## Cs2NaFeCl6 double perovskite in Fm-3m, +0.75% shear strain between [001] and [110]
DFT-PBEsol results
maximum site-projected spin moment: 3.900 Bohr magnetons
energy difference ΔE with respect to the unstrained lattice: 0.054 meV atom⁻¹
tangential stress: 0.086 GPa
experimental value: unstrained Cs2NaFeCl6 (Fm-3m): ordered moment 3.4 μB (for Fe, 1.5 K, neutron powder diffraction)